First-principles data

We ran r2SCAN+D3(BJ) on ScHfTaO6 [P42nm] (+3% uniaxial strain along [100]) and found that its mean high-frequency relative permittivity is 4.673 and its long-wavelength index of refraction (isotropic average) is 2.162.

When monoclinic YInGaAlN₄ [#6] is calculated with PBEsol, the cell volume per atom is 13 Å³/atom.

When rhombohedral KDyTe₂ [#166] is calculated with r²SCAN, the cell volume per atom is 36 Å³/atom.

When trigonal Pb₂ZnSe₂Te [#164] is calculated with PBEsol, the min. optical phonon freq. at Γ (imag. as negative) is 14.96 1/cm.

We ran LDA on orthorhombic sodium monosulfide (Na₂S) [#62] (remark: doubtful: it includes the strain energy of another functional's geometry) and found that its enthalpy of formation is -1.1 eV atom⁻¹. As measured, Na2S (Fm-3m) has a formation enthalpy of -366.2 kJ/mol (298 K, evaluated thermochemical data).

We ran PBEsol on monoclinic GaAl₄P₂N₃ [#5] and found that its calculated energy gap is 1.3 eV.

When galena (lead monosulfide) (+1% uniaxial strain along [110]) is calculated with optB88-vdW (remark: without LO-TO splitting), the highest optical phonon frequency at Γ is 43 1/cm. Experiment gives unstrained PbS (Fm-3m) a highest zone-centre phonon of 65 cm⁻¹ (at 300 K).

When hexagonal KLiS [#187] is calculated with BLYP, the average electron effective mass is 0.35 m_0.